HfGeTe4 (Cmc21): theory against experiment

Band gap
- calculated, G0W0 with spin-orbit coupling: 0.74 eV
- calculated, QSGW: 0.83 eV
- calculated, HSE06: 0.78 eV
- calculated, rev-vdW-DF2: 0.23 eV
- calculated, r2SCANh: 0.71 eV
- calculated, PBE: 0.43 eV
- calculated, PBEsol: 0.17 eV
- calculated, G₀W₀@r2SCAN: 0.68 eV
- calculated, r2SCAN: 0.61 eV
- calculated, LDA: 0.16 eV
- calculated, GW (G₀W₀@r2SCAN): 0.84 eV
- calculated, mBJ: 0.60 eV
- calculated, vdW-DF-cx: 0.16 eV
- calculated, vdW-DF3-opt2: 0.20 eV
- expt.: 0.6 eV (optical gap, assuming an indirect gap, at room temperature, from a Tauc plot of absorption)

Volume
- calculated, PET-MAD-S 1.6 (machine-learned potential): 30.79 Å³/atom
- calculated, LDA: 27.36 Å³/atom
- calculated, PET-OMat-S (machine-learned potential): 30.98 Å³/atom
- calculated, rev-vdW-DF2: 29.39 Å³/atom
- calculated, vdW-DF-cx: 28.48 Å³/atom
- calculated, vdW-DF3-opt2: 29.09 Å³/atom
- calculated, PET-OMAD-S+D3(BJ) (machine-learned potential): 26.16 Å³/atom
- calculated, SevenNet-l3i5 (machine-learned potential): 31.79 Å³/atom
- calculated, PBE: 31.88 Å³/atom
- calculated, r2SCAN+rVV10: 29.66 Å³/atom
- calculated, PBEsol: 28.29 Å³/atom
- calculated, HSE06+D3: 27.2 Å³/atom
- calculated, r2SCAN: 31.04 Å³/atom
- calculated, PBE+D3(BJ): 27.98 Å³/atom
- expt.: 29.03 Å³/atom (290 K, diffraction)

Density
- calculated, r2SCAN+D4: 7 g/cm³
- calculated, rev-vdW-DF2: 7.17 g/cm³
- calculated, vdW-DF3-opt2: 7.24 g/cm³
- calculated, r2SCAN+rVV10: 7.1 g/cm³
- calculated, HSE06+D3: 7.75 g/cm³
- calculated, PBEsol: 7.451 g/cm³
- calculated, PBE: 6.59 g/cm³
- calculated, PBE+D3(BJ): 7.527 g/cm³
- calculated, vdW-DF-cx: 7.4 g/cm³
- calculated, r2SCAN: 6.791 g/cm³
- expt.: 7.35 g/cm³ (orthorhombic, 113 K, X-ray density)

Highest zone-center phonon (calculated without LO-TO splitting)
- calculated, r2SCAN+rVV10: 229 cm⁻¹
- expt.: 229.3 cm⁻¹ (single crystal, polarized Raman)